DFT results

- rhombohedral LaNiO<sub>3</sub>, double counting: following, kelvin: 600: r2SCAN+DMFT at 600 K, paramagnetic paramagnetic DMFT band gap 0.0 eV; vs observed: LaNiO3 (R-3c): band gap 0 eV (a metal, no gap)
- Sr6Ru5O18 (space group R-3), double counting: following, kelvin: 600: r2SCAN+DMFT at 600 K, paramagnetic paramagnetic DMFT band gap 0.0 eV, largest DMFT instantaneous on-site magnetic moment (z component) 2.47 μ_B
- Mn<sub>8</sub>Co<sub>13</sub>Sb<sub>8</sub> (space group No. 119), double counting: fixed, kelvin: 600: r2SCAN+DMFT at 600 K with a fixed double counting, paramagnetic paramagnetic DMFT band gap 0.0 eV, largest PM-state long-lived site magnetic moment along one axis calculated with DMFT 3.57 μ_B, largest DMFT instantaneous on-site magnetic moment (z component) 3.72 μ_B
- PbVO<sub>3</sub> (space group No. 99), double counting: following, kelvin: 300: PBEsol+DMFT at 300 K, paramagnetic paramagnetic DMFT band gap 0.5 eV, largest PM-state long-lived site magnetic moment along one axis calculated with DMFT 1.01 μ_B, largest DMFT instantaneous on-site magnetic moment (z component) 1.57 μ_B